Formula	Space group	System	Method	Remark	Result	lab value
AgCuAl2 intermetallic	R3m	-	r2SCAN meta-GGA	-	atomic volume 15.1 Å3/atom	-
B2PN	-	sheet, +1.5% biaxial strain in its plane	DFT (PBEsol)	without LO-TO splitting	highest Γ-point phonon frequency 1181 1/cm	-
Ag2Sb8O21	C2/m	-	SevenNet-l3i5 (machine-learned potential)	-	formation enthalpy -1.06 eV atom⁻¹	-
NiMoP2 (nickel molybdenum phosphide)	P6_3/mmc	uniaxial strain ∥ [0001]: -1.2%	DFT (PBE)	-	electronic density of states near the Fermi level (within about 0.2 eV) 0.303 states/eV per atom; E_strain 1.663 meV per atom; σ (uniaxial, tension positive) -3.409 GPa	-
GaB3N2P2	P3m1	-	PET-OMat-S (machine-learned potential)	without LO-TO splitting	highest Γ-point phonon frequency 955 1/cm	-
anatase HfO2	-	-	DFT (PBEsol)	-	lowest zone-center optical phonon frequency (negative if imaginary) 116.6 1/cm; one-third of the trace of the high-frequency dielectric tensor 4.140; zero-frequency electronic refractive index (directional average) 2.035; optical birefringence (extraordinary minus ordinary) -0.025	HfO2 (phase not stated): electronic permittivity 4 (from refractive index squared), refractive index 2.122 (at 589 nm)
O3-type NaCrS2	R-3m	-	r2SCAN meta-GGA	without LO-TO splitting	highest Γ-point phonon frequency 343 1/cm	-
FeMgClBr3	-	sheet, uniaxial strain εyy = +2%, y in-plane and ⊥ shortest lattice vector	DFT (PBEsol)	-	electron work function 5.22 eV	-
GaHgSeTe	C2	-	AM05	-	me* 0.53 m₀	-
HgZn3S4 (mercury zinc sulfide)	P3m1	+1.5% (0001) biaxial strain	mBJ	-	me* 0.27 m₀	-
HfZrTa2Te8 (hafnium zirconium tantalum telluride)	P2/m	uniaxial strain ∥ [010]: +1.2%	r²SCAN+D3(BJ)	-	first-shell Hf bond distance (max.) 2.860 Å; ⟨ε⊥⟩ -0.266 %	-
Cu2FeGeS4	Fmm2	+4.5% shear strain between [010] and [001]	mBJ	-	maximum site-projected spin moment 3.337 μ_B	Cu2FeGeS4 (I-42m): ordered moment 3.5 μB (for Fe, give or take 0.3, at 4.2 K, by neutron diffraction, on a powder)